formula, symmetry, case, theory, remark, highest-frequency Γ mode without LO–TO splitting [1/cm], expt.
rhombohedral lanthanum aluminate, #167, -, PBE, without LO-TO splitting, 727, -
GaInSb₂, #156, -, SevenNet-0 (machine-learned potential), without LO-TO splitting, 171, -
BN (boron nitride), #42, P = 1 GPa, GFN1-xTB (tight binding), without LO-TO splitting, 1261, "BN (hexagonal, P63/mmc) at ambient pressure: highest zone-centre phonon 1370 cm⁻¹ (Lorentz oscillator parameters from literature infrared data)"
trigonal Te, P3121, "+2% biaxial strain in the (0001) plane, other dimensions held", LDA, without LO-TO splitting, 124, "unstrained Te (crystalline tellurium (helical chains), P3121): highest zone-centre phonon 144 cm⁻¹ (Raman spectroscopy)"
GeMgSeTe, P4/mmm, -, PET-OMAD-S (machine-learned potential), without LO-TO splitting, 253, -
Na₃As (sodium arsenide), #225, -, PBE, without LO-TO splitting, 174, -
HfZrS₃Se, #156, -, optB88-vdW, without LO-TO splitting, 325, -
Al₄NP₂As, #160, -, PET-MAD-S 1.6 (machine-learned potential), without LO-TO splitting, 705, -
HgMnSi, #216, at the lattice parameters of AuMnSi, r²SCAN, without LO-TO splitting, 252, -
rutile (titanium dioxide), -, "(001) biaxial strain, ε∥ = -3%, ε⊥ = 0", GFN1-xTB (tight binding), without LO-TO splitting, 751, "unstrained TiO2 (rutile, P42/mnm): highest zone-centre phonon 826 cm⁻¹ (B2g, highest Raman-active mode)"
LuYAl₂O₆, #44, at the lattice parameters of LaYAl₂O₆, PBE, without LO-TO splitting, 677, -
rhombohedral GaLaO3, R-3c, -, r²SCAN, without LO-TO splitting, 719, -
Bi2MnAlO6, Amm2, -, CHGNet 0.3.0 (machine-learned potential), without LO-TO splitting, 609, -
1T-hafnium diselenide, #164, -, r2SCAN+rVV10, without LO-TO splitting, 221, -
Mg₂Cd₃STe₄, #8, -, PET-MAD-S 1.6 (machine-learned potential), without LO-TO splitting, 287, -
wurtzite AlN, P63mc, +2% biaxial strain in the (0001) plane, PBEsol, without LO-TO splitting, 700, "AlN (F-43m): highest zone-centre phonon 646 cm⁻¹ (film, infrared spectroscopic ellipsometry)"